First-principles data

Q: What does r²SCAN give for ZrNbSi2 in Pmc21?
A: The avg. Im ε_inter for λ from 800 to 2500 nm is 34.

Task: estimate the r²SCAN result for La2CuIn7 in P4mm.
Answer: mass density 7.37 g/cm^3

Q: What does r²SCAN with spin–orbit coupling give for TlPSeS2 in Immm?
A: The VB spin splitting is 0.00 meV, the valence-band spin-splitting coefficient α is 0.00 eV Å, the spin splitting of the conduction band is 0.00 meV and the k-linear conduction-band spin-splitting coefficient is 0.00 eV Å.

Task: estimate the r²SCAN+rVV10 result for Y2SnSb in Cmcm.
Answer: 11 component of the elastic stiffness tensor in Voigt notation 116 GPa, 12 component of the elastic stiffness tensor in Voigt notation 28.1 GPa, 13 component of the elastic stiffness tensor in Voigt notation 67.9 GPa, 22 component of the elastic stiffness tensor in Voigt notation 148 GPa, 23 component of the elastic stiffness tensor in Voigt notation 17.3 GPa and 33 component of the elastic stiffness tensor in Voigt notation 115 GPa

Task: estimate the r²SCAN result for K2NaTlO3 in P21/c.
Answer: energy separation between the two highest valence bands 0.00 eV

Q: What does r²SCAN give for tetragonal Sr2PdPt3Sn4 in P-4m2?
A: The mass density is 9.61 g/cm^3.

Task: estimate the r²SCAN+U result for orthorhombic Li3MnO2F2 in Cmmm.
Answer: energy above the ground-state hull 34 meV atom⁻¹ and mass density 3.48 g/cm^3

Task: estimate the r²SCAN result for CaMg2Ag in Cmcm.
Answer: Ag 4d orbital occupancy per atom 9.9 and occupied Ag 4d band center relative to the Fermi level -5.34 eV

Task: estimate the r²SCAN+rVV10 result for orthorhombic gallium(III) selenide in Imm2.
Answer: hole effective mass along a 0.34 m_e, hole effective mass along c 2.0 m_e and hole effective mass along the b axis 4.0 m_e

Q: What does r²SCAN give for monoclinic LaY2Ni4Ga2 in C2/m?
A: The interband imaginary permittivity ε″ at 0.5 eV is 76, the interband imaginary permittivity ε″ at 0.75 eV is 46, the interband imaginary permittivity ε″ at 1 eV is 33, the interband imaginary permittivity ε″ at 1.25 eV is 27, the interband imaginary permittivity ε″ at 1.5 eV is 21 and the interband imaginary permittivity ε″ at 2 eV is 18.

Q: What does r²SCAN give for orthorhombic FePt6Zn5 in Immm?
A: The average net Bader charge per Fe atom is 0.92 e, the average net Bader charge per Pt atom is -0.70 e and the average net Bader charge per Zn atom is 0.66 e.

Q: What does r²SCAN give for monoclinic Ca2Os2O7 in C2?
A: The slope of Eg versus pressure is -5.0 meV/GPa, the calculated derivative of the band gap with respect to ln V is 0.83 eV, the calculated direct-gap volume deformation potential aV is 0.61 eV, the volume dependence of the magnetic moment, ∂ln m/∂ln V is 0.11 and the bulk modulus (K) is 165 GPa.

Task: estimate the HSE06 result for orthorhombic chromium niobate in Pbcn.
Answer: calculated lowest direct bandgap 3.52 eV
As measured, CrNbO4 (alloy, P42/mnm) has a band gap of 2.39 eV (UV-vis diffuse reflectance).

Q: What does r²SCAN+U give for monoclinic NbVMoO6 in C2/c?
A: The me* (10° from [101]) is 0.57 m_e, the me* (21° from [10−1]) is 1.6 m_e and the me* along b is 3.0 m_e.

Q: What does HSE06 give for orthorhombic LiSrLa3FeO8 in Amm2?
A: The maximum absolute local magnetic moment on Fe (atomic-sphere integration) is 3.15 μ_B and the maximum absolute local magnetic moment on O (atomic-sphere integration) is 0.14 μ_B.

Task: estimate the r²SCAN+U+rVV10 result for monoclinic Tl2MnFeCl6 in C2/m.
Answer: ΔEf -1.34 eV/atom